First-principles data

GGA-PBEsol predicts that CdHg3S4 (space group R3m) (-1.2% uniaxial strain along [11-20]) has a V/N of 25 Å3/atom.
GGA-PBEsol predicts that Co5Al2In (space group Cmmm) has a V/N of 12 Å3/atom.
rev-vdW-DF2 predicts that Sn2SeTe (space group Cm) (+0.5% uniaxial strain along [100]) has a V/N of 30 Å3/atom.
PET-OMat-S+D3(BJ) (machine-learned potential) predicts that C3H6N8 (space group P-1) (at 0.5 GPa) has a V/N of 8 Å3/atom. Experimentally, C3H6N8 (P-1) at ambient pressure has a volume of 8.57 Å³/atom (150 K, diffraction).
GGA-PBEsol predicts that NaAgCrO4 (space group I-4) has a V/N of 17 Å3/atom.
r²SCAN+SOC predicts that Li3NbO4 (space group I-43m) has a V/N of 9 Å3/atom. Measurements on it find a volume of 9.30 Å³/atom (295 K, diffraction).
r²SCAN+D3(BJ) predicts that GeBr4 (space group I-42m) has a V/N of 35 Å3/atom. Measurements on GeBr4 (P21/c) find a volume of 34.68 Å³/atom (93 K, diffraction).
PET-OMat-S (machine-learned potential) predicts that Nb3WAl2B2 (space group P3m1) has a V/N of 15 Å3/atom.
PBEsol+D3 gives cubic CsPbI3 a V/N of 48 Å3/atom. Experiment gives CsPbI3 (Pnma) a volume of 47.46 Å³/atom (295 K, diffraction).
revTPSS gives TiCoCuAl (space group F-43m) a V/N of 13 Å3/atom.
Stillinger-Weber (force field) predicts that Cd4S3Se (space group P3m1) has a V/N of 26 Å3/atom.
GGA-PBEsol gives chalcopyrite CuAlS2 (-1% biaxial strain in the (001) plane) a V/N of 18 Å3/atom. Experiment gives unstrained CuAlS2 (I-42d) a volume of 18.57 Å³/atom (diffraction).
SCAN predicts that TiMo3 (space group Fm-3m) has a V/N of 15 Å3/atom.
r²SCAN gives Mg2AgAlSe4 (space group I-42m) a V/N of 26 Å3/atom.
SevenNet-l3i5 (machine-learned potential) gives MoRu6Co3 (space group P3m1) (+2% biaxial strain in the (10-10) plane) a V/N of 14 Å3/atom.
GGA-PBEsol gives LuAsO3 (space group R3m) a V/N of 16 Å3/atom.